At the PBEsol level, the (110) tetragonal intermetallic ZrW4Mo5 surface in P4/mmm, No. 123 (4.5 Å thick) shows a DOS within ~0.2 eV of EF of 1.054 states/eV per atom.
At the PBEsol level, hexagonal MnFeP in P-62m shows a DOS within ~0.4 eV of EF of 0.769 states/eV per atom, a near-EF spin polarization of -26.11 % and a maximum local spin moment of 2.759 Bohr magnetons. In experiments on MnFeP (Pnma), the ordered moment is 2.6 μB (for Mn).
At the HSE06+D3 level, a two-dimensional crystal of rhombohedral CdAt2 in R-3m, No. 166 (4-layer) shows a mean nearest-neighbour distance of 3.087 Å, a thickness between the outermost atoms of 25.25 Å and an average layer-to-layer distance of 7.229 Å.
At the optPBE-vdW level, the (11-20) trigonal intermetallic Pd2Ni2AgIn5 surface in P3m1, No. 156 (8.8 Å thick) shows a WF of 4.59 eV.
At the r²SCAN level, a neutral Ir vacancy in TiIrGe in Pnma (24-atom cell) shows an average outward displacement of the defect's nearest neighbors of -0.038 Å and a largest displacement magnitude among host-lattice atoms of 0.287 Å.
At the r2SCAN+rVV10+SOC level, VW2 in I4/mmm shows a formation energy per atom of -0.09 eV per atom.
According to MACE-MPA-0+D3(BJ) (machine-learned potential), monoclinic ordered WS1.5Se0.5 in P2/m, No. 10 has a cell volume per atom of 18.4 Å³ per atom.
At the r²SCAN level, a neutral interstitial nitrogen atom (N(i)) in rhombohedral Hf4O (hafnium oxide) in R-3, No. 148 (calculated in a cell of 30 atoms) shows a largest displacement magnitude among host-lattice atoms of 0.053 Å.
According to HSE06, the (001) surface of Co2Ge in P4/nmm (5.8 Å film) has a DOS within ~0.2 eV of EF of 0.309 states/eV per atom, a near-EF spin polarization of 27.50 % and a maximum local spin moment of 1.803 Bohr magnetons.
According to HSE06, the (100) orthorhombic CuSrO2 surface (7.2 Å thick) has a calculated electronic band gap of 0.00 eV. In the lab, bulk CuSrO2 (Cmcm) shows a band gap of 1.42 eV (single crystal, 300 K, polarized absorption).
At the OFR2 level, a neutral C vacancy (site 7 of 7) in Hf3TaNb3C7 in Cm (42-atom cell) shows a DOS within ~0.4 eV of EF of 0.268 states/eV per atom.
According to r²SCAN, Hf substituting for Ti in TiNb6Ga in Amm2 (1 in 4) has an a of 3.383 Å, a lattice parameter b of 9.114 Å, a unit cell dimension c of 9.186 Å, an average distance from the impurity site to the 14 nearest atoms of 3.063 Å and a volumetric strain based on volume per atom of 0.902 %.